monoclinic VMoGe4 (C2/m)
functional: DFT-PBEsol
bulk modulus: 163 GPa

monoclinic OsRuAs4 (P2/m)
functional: DFT (r2SCAN)
remark: doubtful
hole mass (harmonic mean over directions): 0.855 m_e

orthorhombic TiTaB2 (Amm2)
functional: SevenNet-l3i5 (machine-learned potential)
remark: without LO-TO splitting
highest zone-center phonon: 598 cm⁻¹

tetragonal TaNi2Cu (I-4m2)
functional: DFT-PBEsol
resistivity times mean free path, ρλ (in the basal plane): 7.353 10⁻¹⁶ Ω m²
resistivity times mean free path, ρλ (along c): 31.23 10⁻¹⁶ Ω m²
Poisson's ratio (Hill average): 0.375

orthorhombic KLi2As (Pmmn)
functional: PET-OMat-S (machine-learned potential)
highest zone-centre vibration of the computed cell: 426.2 cm⁻¹

monoclinic magnesium metastannate (P21/m)
functional: DFT-PBEsol
calculated smallest direct gap: 1.753 eV

trigonal ordered W0.5Mo0.5S1.5Se0.5 (P3m1)
functional: PBEsol+DMFT
largest lasting moment of a d shell in the paramagnet: 0.000 μB
largest instantaneous moment of a d shell: 1.728 μB

zinc-blende indium phosphide, +1.2% shear strain between [110] and [001]
functional: PBE0-1/3
calculated smallest direct gap: 2.486 eV
observed: unstrained InP (F-43m): band gap 1.35 eV (300 K)

Sc2AlN3 (Immm), at 5 GPa
functional: DFT (r2SCAN)
lowest optical phonon at the zone centre (negative if imaginary): 102.3 cm⁻¹

trigonal Sn2PtSSe5 (P3m1)
functional: r2SCAN+rVV10
remark: without LO-TO splitting
highest zone-center phonon: 309 cm⁻¹

Rb2CdThSe4 (P2/m)
functional: hybrid DFT (HSE06)
calculated band gap: 2.33 eV

cubic zinc selenide, +2% biaxial strain in the (110) plane
functional: DFT-PBEsol
remark: without LO-TO splitting
highest zone-center phonon: 203 cm⁻¹
observed: unstrained ZnSe (zincblende, F-43m): highest zone-centre phonon 207 cm⁻¹ (Raman scattering)

monoclinic zirconium trisulfide (P21/m), +3% uniaxial strain along [010]
functional: r2SCAN+D3(BJ)
remark: without LO-TO splitting
highest zone-center phonon: 542 cm⁻¹
observed: unstrained ZrS3 (P21/m): highest zone-centre phonon 525 cm⁻¹ (Raman)

trigonal TiAuB (P-3m1)
functional: hybrid DFT (HSE06)
density of states within about 0.2 eV of the Fermi level: 0.298 states/eV per atom

In2Al3N5 (R-3m), -1% uniaxial strain along [11-20]
functional: DFT (r2SCAN)
lattice constant c: 37.71 Å
density: 6.361 g/cm³
mean distance to the nearest neighbour: 2.101 Å
shortest distance from In to its first shell of neighbours: 2.269 Å
longest distance from In to its first shell of neighbours: 2.281 Å
mean transverse strain: 0.235 %

Ta3Nb5Au2 (Amm2), at 8 GPa
functional: HISS
calculated band gap: 0.00 eV

tetragonal Zn2MgAl2 (I4/mmm)
functional: r2SCAN+SOC
volume: 17.5 Å³ per atom

NiCuAs (F-43m)
functional: DFT-PBEsol
formation energy: -0.09 eV per atom

monoclinic titanium(IV) nitride (C2/m)
functional: DFT (r2SCAN)
remark: without LO-TO splitting
highest zone-center phonon: 782 cm⁻¹

rhombohedral ordered In0.8Ga0.2As0.4P0.6 (R3m)
functional: DFT (r2SCAN)
volume: 25.7 Å³ per atom

tetragonal Ti2GaSb3 (P-4m2)
functional: DFT-PBEsol
density of states within about 0.2 eV of the Fermi level: 0.465 states/eV per atom
shear modulus (Hill average): 75.89 GPa
Young's modulus (Hill average): 182.3 GPa
elastic constant C11: 184.9 GPa
elastic constant C12: 71.46 GPa
elastic constant C13: 49.25 GPa

tetragonal AgAuAl2S4 (I-4)
functional: DFT-PBEsol
formation energy: -0.69 eV per atom

monoclinic MgAuAl4 (C2/m)
functional: DFT (r2SCAN)
remark: without LO-TO splitting
highest zone-center phonon: 336 cm⁻¹

trigonal SrZnAsH (P3m1)
functional: DFT-PBEsol
bulk modulus: 56 GPa